At the DFT-HSE06 level, Cs2TlBiF6 (space group P-3m1, no. 164) shows a calculated band gap of 5.0 eV. According to r2SCAN+rVV10, K2LiCrI6 (space group C2/m) (remark: the magnetic order is undecided) has a net magnetic moment μ of 0.3 μ_B/atom. According to r2SCAN+rVV10, NaCuO2 (space group C2/m) has a K0 of 78 GPa. According to DFT-PBE, LiCrS2 (space group P-3m1, no. 164) has a calculated band gap of 1.2 eV. According to HSE06's gap, shifted by Allen-Heine-Cardona theory (PBEsol) and a learned potential's expansion (of a structure that only it relaxed), antifluorite Li2Te has a calculated 300 K electronic bandgap of 3.02 eV. At the DFT-HSE06 level, Rb2LiAlF6 (space group P-3m1, no. 164) shows a V/N of 15 Å³ per atom. At the DFT-HSE06 level, KAlTe2 (space group I4/mcm, no. 140) shows a calculated band gap of 2.5 eV. At the DFT-PBE level, CaNi2Pt (space group R-3m, no. 166) shows a V/N of 16 Å³ per atom. According to DD-r2SCANH with spin-orbit coupling, LiBaF3 (space group P63/mmc) has a calculated band gap of 12.3 eV. As measured, LiBaF3 (Pm-3m) has an optical gap of 10.08 eV (single crystal, VUV absorption edge). At the DFT-HSE06 level, Lu3AlO6 (space group Cmc2_1, no. 36) shows a calculated band gap of 5.8 eV. At the DFT-r2SCAN level, NaCrTiO4 (space group P2/c, no. 13) shows a modulus of elasticity in shear of 41 GPa and a Young's modulus of 106 GPa. According to r2SCAN+rVV10, Cs2Cd7Te8 (space group P1, no. 1) has a volumetric mass density of 5.67 g/cm3, a signed distance to the hull of all other phases (positive above) of 39 meV/atom and a cohesive energy of 2.48 eV per atom. At the DFT-r2SCAN level, Gd2Ni2Pb (space group P4/mbm) shows a net magnetic moment μ of 2.9 μ_B/atom. According to r2SCAN+rVV10, Ca4SbPO (space group I4mm, no. 107) has a V/N of 24 Å³ per atom. At the DFT-HSE06 level, TiO2 (space group C2, no. 5) shows a net magnetic moment μ of 0.0 μ_B/atom. According to DFT-r2SCAN, B1 ReC (no spin) has a V/N of 10 Å³ per atom.